Calculated properties

With DFT (PBEsol), we obtain for gamma-TiAl (P4/mmm) an ab-plane electron-phonon resistivity at 300 K of 16.65 μΩ·cm, a c-axis electron-phonon resistivity at 300 K of 30.88 μΩ·cm, an electron-phonon coupling constant λ of 0.435 and an electron mean free path λ (300 K) of 5.133 nm. In the lab, TiAl (phase not stated) shows a resistivity of 48.5 μΩ cm (fused sample). With DFT (PBEsol), we obtain for thallium bismuth disulfide (R-3m, #166) (at p = 4 GPa) a Voigt–Reuss–Hill shear modulus of 28.81 GPa, a Young's modulus (Voigt–Reuss–Hill average) of 75.43 GPa, a second-order elastic constant C11 of 109.9 GPa, a second-order elastic constant C12 of 37.70 GPa, a second-order elastic constant C13 of 54.44 GPa and a second-order elastic constant C33 of 81.02 GPa. With GW (G₀W₀@PBE), we obtain for orthorhombic iron diselenide (biaxial ε∥ = +1.2%, (100) plane) a calculated electronic band gap of 0.6 eV. When unstrained FeSe2 (orthorhombic, Pnnm) is measured, the band gap is 1.0 eV. With PBE+D3(BJ), we obtain for 3C-carborundum (under uniaxial strain of -2.4% in the [110] direction) an average volume per atom of 10 Å³/atom. Experimentally, unstrained SiC (F-43m) has a volume of 10.35 Å³/atom (diffraction). With SCAN, we obtain for antifluorite Mg2Sn (Fm-3m) a DOS near EF (about ±0.2 eV) of 0.051 states/eV per atom. With DFT (PBEsol), we obtain for rock-salt TiC (Fm-3m) (-1% uniaxial strain along [111]) a DOS near EF (about ±0.2 eV) of 0.149 states/eV per atom, an isotropically averaged Drude plasma energy of 3.621 eV, an ab-plane unscreened plasma frequency of 3.547 eV, an intraband plasma energy for polarisation parallel to the c axis of 3.763 eV, a (ρλ)_avg over directions of 23.47 10⁻¹⁶ Ω m² and an in-plane ρ0 × λ (⊥ c) of 24.90 10⁻¹⁶ Ω m². With EAM (force field), we obtain for Ag (Fm-3m) (+1.5% shear strain between [110] and [001]) a total energy per atom referenced to zero strain of 0.682 meV per atom and a stress in shear of 0.852 GPa. With MACE-MPA-0 (machine-learned potential), we obtain for zincblende beryllium selenide (F-43m, #216) (under uniaxial strain of -2.4% in the [110] direction) an average volume per atom of 18 Å³/atom. Calculations on zinc-blende AlAs (F-43m) (+4.5% uniaxial strain along [001]) with DFT-LDA yield an average volume per atom of 23 Å³/atom. Experiment gives unstrained AlAs (F-43m) a volume of 22.67 Å³/atom (diffraction). Calculations on epsilon-TiH2 (I4/mmm) (at 7.5 GPa) with DFT (r2SCAN) yield an average volume per atom of 7 Å³/atom. Measurements on TiH2 (I4/mmm) at ambient pressure find a volume of 7.25 Å³/atom (diffraction). With PET-OMAD-S (machine-learned potential), we obtain for FeSi-type TcSi a Voigt–Reuss–Hill shear modulus of 101.3 GPa, a Young's modulus (Voigt–Reuss–Hill average) of 264.9 GPa, a second-order elastic constant C11 of 333.5 GPa, a second-order elastic constant C12 of 176.3 GPa, a second-order elastic constant C44 of 120.1 GPa and a Hill-averaged Poisson ratio of 0.307. With PET-OMat-S (machine-learned potential), we obtain for ordered In0.5Al0.5P (P-4m2, #115) (under uniaxial strain of -2.4% in the [100] direction) an average volume per atom of 23 Å³/atom. With PET-OMat-S (machine-learned potential), we obtain for CaSn2Sb2 (P-3m1, #164) (remark: without LO-TO splitting) an ω_max(Γ) of 115 cm-1. With SevenNet-l3i5 (machine-learned potential), we obtain for vacancy-ordered double perovskite cesium hexaiodotellurate(IV) (biaxial ε∥ = +0.8%, (001) plane) an average volume per atom of 50 Å³/atom. With DFT (PBEsol), we obtain for NbRe2 (P-3m1, #164) a lowest q = 0 optical phonon frequency ν_opt (minus sign if imaginary) of 106.9 cm-1, an ab-plane electron-phonon resistivity at 300 K of 15.50 μΩ·cm, a c-axis electron-phonon resistivity at 300 K of 16.17 μΩ·cm, an electron-phonon coupling constant λ of 0.994 and an electron mean free path λ (300 K) of 4.097 nm. Calculations on ordered W0.5Mo0.5 (Cmmm, #65) with DFT (r2SCAN) yield an average volume per atom of 16 Å³/atom. Calculations on rocksalt caesium hydride with PET-OMAD-S (machine-learned potential) yield a bulk modulus K of 9 GPa. When CsH (Fm-3m) is measured, the bulk modulus is 8 GPa (powder, high-pressure X-ray diffraction). Calculations on GaYN2 (P-4m2, #115) with DFT (PBEsol) yield a second-order elastic constant C13 of 119.0 GPa, a second-order elastic constant C33 of 171.4 GPa, a second-order elastic constant C44 of 26.52 GPa, a Hill-averaged Poisson ratio of 0.390, an isotropic aggregate VP of 5.797 km/s and a polycrystalline transverse sound velocity of 2.465 km/s. Calculations on rhombohedral Sb (R-3m) (+2% biaxial strain in the (0001) plane) with DFT (PBE) yield an average volume per atom of 33 Å³/atom. Experiment gives unstrained Sb (R-3m) a volume of 29.96 Å³/atom (4 K, diffraction). Calculations on half-Heusler MgAuSn with TPSS yield an enthalpy of formation of -0.4 eV atom⁻¹. With PW91, we obtain for L12 ScAl3 (Pm-3m) (remark: doubtful) an average band velocity magnitude at EF of 7.265 10⁵ m/s. With DFT-LDA, we obtain for Zr2Ni (I4/mcm, #140) (under uniaxial strain of -1.2% in the [100] direction) a DOS near EF (about ±0.2 eV) of 1.015 states/eV per atom. With PET-OMat-S (machine-learned potential), we obtain for La3LuS4 (Pm-3m) a bulk modulus K of 80 GPa. With PBEsol on HSE06 bands+SOC, we obtain for SrAlGeH (P3m1, #156) (biaxial ε∥ = +1%, (0001) plane) an isotropic average of the electron mobility at T = 300 K of 202.0 cm² V⁻¹ s⁻¹, an average in-plane electron mobility at 300 K (strain plane) of 270.0 cm² V⁻¹ s⁻¹, a mobility of electrons along the normal to the strained plane at T = 300 K of 66.00 cm² V⁻¹ s⁻¹, a directionally averaged hole mobility at 300 K of 226.5 cm² V⁻¹ s⁻¹, a μh (strain-plane average, 300 K) of 259.3 cm² V⁻¹ s⁻¹ and a component of the hole mobility tensor normal to the strained plane at 300 K of 160.8 cm² V⁻¹ s⁻¹.